| formula | symmetry | case | functional | remark | result | lab value |
|---|---|---|---|---|---|---|
| SrMgAl4 | Cmmm | - | HSE06 | - | average DOS within approximately ±0.4 eV of the Fermi level 0.404 states/eV per atom | - |
| Rb2LiBi | Cmcm | +1% biaxial strain in the (001) plane | HLE16 | - | calculated lowest direct bandgap 1.294 eV | - |
| rhombohedral Cd4 S2 Se1 Te1 | #160 | +0.75% uniaxial strain along [1-100] | PET-OMAD-S (machine-learned potential) | - | min. optical phonon freq. at Γ (imag. as negative) 24.62 cm^-1 | - |
| monoclinic F1 Na1 O4 S1 Zn1 | #15 | - | PBEsol | - | formation energy -1.83 eV per atom | - |
| cubic Ru2 V1 Zn1 | #225 | at 10 GPa | r2SCAN | - | volume per atom 12.8 Å³ per atom | - |
| Ta2O5 | Cmmm | at 3 GPa | PBEsol | - | volume per atom 13.6 Å³ per atom | Ta2O5 (Pmmm) at ambient pressure: volume 12.73 Å³/atom (diffraction) |
| rhombohedral Ba1 Hf1 Sb2 | #166 | - | r2SCAN | - | mass density 7.182 g/cm3; mean distance to the closest neighbouring atom 3.086 Å; cell length a 4.365 Å; unit cell dimension c 23.51 Å; average distance from the Sb site to its 3 nearest neighbors 2.964 Å | - |
| cubic Pd3 Si1 | #221 | on the lattice of Ni3Si | PBEsol | without LO-TO splitting | ω$_{max}$(Γ) 450 cm^-1 | - |
| tetragonal Ag3 F1 H2 | #139 | - | TPSS | doubtful: it includes the strain energy of another functional's geometry | formation energy -0.04 eV per atom | - |
| rhombohedral Al1 As3 Ga3 P1 | #160 | - | PET-OMAD-S (machine-learned potential) | - | formation energy -0.36 eV per atom | - |
| tetragonal Ag1 Ca1 Cu1 Si2 | #119 | - | N12 | - | average DOS within approximately ±0.2 eV of the Fermi level 0.272 states/eV per atom | - |
| tetragonal Hf2 Nb1 O8 Y1 | #82 | - | HSE06 | - | calculated lowest direct bandgap 5.128 eV | - |
| tetragonal Au1 Cu2 La1 | #123 | - | r²SCAN+D3(BJ)-ATM+SOC | - | calculated VBM–CBM gap 0.00 eV | - |
| orthorhombic Si2 Sn1 | #74 | at 2 GPa | r2SCAN | - | average DOS within approximately ±0.2 eV of the Fermi level 0.088 states/eV per atom | - |
| SnSi5 | P3m1 | - | PBEsol | - | incompressibility 79 GPa | - |
| monoclinic K1 O2 Sr1 Tl1 | #12 | - | r²SCAN+D3(BJ) | - | calculated VBM–CBM gap 2.32 eV | - |
| tetragonal Al1 Ga1 Mn1 Ti1 | #139 | - | r2SCAN | doubtful | incompressibility 106 GPa | - |
| orthorhombic Pt1 Zr1 | #51 | - | PET-OMat-S (machine-learned potential) | without LO-TO splitting | ω$_{max}$(Γ) 191 cm^-1 | - |
| monoclinic S3 Zr1 | #11 | -3.6% biaxial strain in the (001) plane, other dimensions held | r²SCAN+D3(BJ) | - | elastic strain energy 29.93 meV atom⁻¹; mean biaxial stress (tension positive) -6.823 GPa | - |
| cubic Fe1 Nb1 Sb1 | #216 | -3% biaxial strain in the (001) plane | HSE06 | - | calculated lowest direct bandgap 2.039 eV | - |
| orthorhombic In1 S1 | #58 | -4.5% biaxial strain in the (010) plane | PBEsol | doubtful: it relaxed to a cell whose proportions differ from the given one's by over 8%; without LO-TO splitting | ω$_{max}$(Γ) 303 cm^-1 | unstrained In1 S1 (Pnnm): highest zone-centre phonon 317.6 cm⁻¹ (single crystal, 300 K, Raman scattering) |
| hexagonal Ag1 Au1 Cs2 Te2 | #187 | - | N12 | - | volume per atom 37.1 Å³ per atom | - |
| tetragonal Pd1 V1 | #129 | - | SCAN | doubtful | average electron speed at the Fermi level 2.395 10⁵ m/s | - |
| rhombohedral Cu1 Sc1 Te2 | #160 | - | LDA | - | calculated lowest direct bandgap 0.873 eV | - |
| tetragonal Ge2 La1 Mn1 Pd1 | #119 | - | PBEsol+SOC | - | total magnetic moment per atom 0.73 μB/atom | - |
| triclinic As4 Ca4 Hg1 Zn3 | #1 | - | PBEsol | doubtful | static relative permittivity 21.3 | - |
| cubic Cu1 Mg1 Ni1 Ti1 | #216 | - | PBEsol | - | volume per atom 13.7 Å³ per atom | - |
| trigonal ordered CdS$_{0.5}$Te$_{0.5}$ | #156 | - | PBE0 | - | calculated lowest direct bandgap 1.567 eV | - |
| Al2BAs3 | Imm2 | +0.5% biaxial strain in the (100) plane | r2SCAN | - | volume per atom 19.8 Å³ per atom | - |
| orthorhombic Cu1 In1 S1 Se1 | #24 | - | r2SCAN | - | volume per atom 22.8 Å³ per atom | - |
| tetragonal Ga1 Rh1 Sr1 | #129 | +0.75% biaxial strain in the (001) plane | PBEsol | without LO-TO splitting | ω$_{max}$(Γ) 228 cm^-1 | - |
| tetragonal Ru3 Ta5 | #123 | - | r²SCAN+SOC | doubtful: the average over energy may be far from the value at the Fermi level itself, and can even change the other way | average DOS within approximately ±0.2 eV of the Fermi level 1.056 states/eV per atom | - |